{"compound": "rock salt sodium fluoride", "space_group": "Fm-3m", "system": "1.5 GPa", "method": "DFT-PBEsol", "remark": "without LO-TO splitting", "highest zone-center phonon [cm-1]": 265, "observed": "NaF (Fm-3m) at ambient pressure: highest zone-centre phonon = 250.5 cm⁻¹"}
{"compound": "alpha-cesium chloride", "space_group": "Pm-3m", "system": "1.5 GPa", "method": "PET-OMAD-S (machine-learned potential)", "remark": "without LO-TO splitting", "highest zone-center phonon [cm-1]": 112, "observed": "CsCl (Pm-3m): highest zone-centre phonon = 101 cm⁻¹ (film, far-infrared transmission)"}